First-principles data

Al (Fm-3m), pressurized to 16 GPa
functional: GGA-PBEsol
volume per atom: 14 Å³/atom
measured: Al (Fm-3m) at ambient pressure: volume = 16.41 Å³/atom (diffraction)

FeCoNi₂ (Pmm2), uniaxial strain ε = -0.5% along [001]
functional: MACE-MPA-0 (machine-learned potential)
volume per atom: 11 Å³/atom

WMoS4 (P-6m2), +1.5% biaxial strain in the (0001) plane
functional: PBE+D3(BJ)
volume per atom: 18 Å³/atom

ordered GaP₀.₇₅As₀.₂₅ (R3m)
functional: GGA-PBEsol
volume per atom: 21 Å³/atom

CaNa₂ZrS₄ (Pc)
functional: SevenNet-l3i5 (machine-learned potential)
volume per atom: 22 Å³/atom

MgPb₄Se₃Te₂ (Cm)
functional: GGA-PBE
volume per atom: 31 Å³/atom

t-ZrO₂
functional: GGA-PBE
volume per atom: 11 Å³/atom
measured: volume = 11.16 Å³/atom (diffraction)

ordered SrHf₀.₅Zr₀.₅O₃ (Fm-3m), pressurized to 3 GPa
functional: DFT-LDA
volume per atom: 13 Å³/atom

LuScSi2O7 (C2), +1.5% biaxial strain in the (001) plane
functional: MACE-MPA-0 (machine-learned potential)
volume per atom: 12 Å³/atom

SiGe₂ (P3m1)
functional: GGA-PBEsol
volume per atom: 22 Å³/atom

ordered Sc₀.₇₅Al₀.₂₅N (Pm), uniaxial strain ε = +1% along [100]
functional: CHGNet 0.3.0 (machine-learned potential)
volume per atom: 13 Å³/atom

Ge₂Sb₂Se₅ (Cm)
functional: PET-OMAD-S (machine-learned potential)
volume per atom: 25 Å³/atom

CuAgBrI (R3m)
functional: MACE-MPA-0 (machine-learned potential)
volume per atom: 30 Å³/atom

LiC (Immm), -2.25% (100) biaxial strain
functional: GGA-PBEsol
volume per atom: 11 Å³/atom
measured: unstrained LiC (Immm): volume = 11.99 Å³/atom (diffraction)

ordered Al₀.₆Ga₀.₄Sb₀.₆As₀.₄ (R3m)
functional: PET-OMat-S (machine-learned potential)
volume per atom: 28 Å³/atom

Li2AlInI6 (Fm-3m)
functional: PET-OMat-S (machine-learned potential)
volume per atom: 43 Å³/atom

ordered In₀.₅Ga₀.₅P (P3m1), +4.5% (0001) biaxial strain
functional: WC
volume per atom: 24 Å³/atom

PdNi₃Ge₂Si₂ (Pm)
functional: GGA-PBEsol
volume per atom: 13 Å³/atom

LaPd₂Ge₂ (I4/mmm)
functional: SevenNet-0 (machine-learned potential)
volume per atom: 20 Å³/atom

Ta₃WO₈ (P2/m)
functional: GGA-PBEsol
volume per atom: 12 Å³/atom

SiGeO4 (Cmmm)
functional: SevenNet-0 (machine-learned potential)
volume per atom: 9 Å³/atom

BaMn₄O₈ (R-3m)
functional: SevenNet-l3i5 (machine-learned potential)
volume per atom: 15 Å³/atom

rock-salt BaS (Fm-3m), at 1 GPa
functional: DFT-LDA
volume per atom: 30 Å³/atom
measured: BaS (Fm-3m) at ambient pressure: volume = 32.58 Å³/atom (diffraction)

antiperovskite Sc₃InN (Pm-3m), -3% (001) biaxial strain
functional: GGA-PBEsol
volume per atom: 16 Å³/atom
measured: unstrained Sc3InN (Pm-3m): volume = 17.60 Å³/atom (diffraction)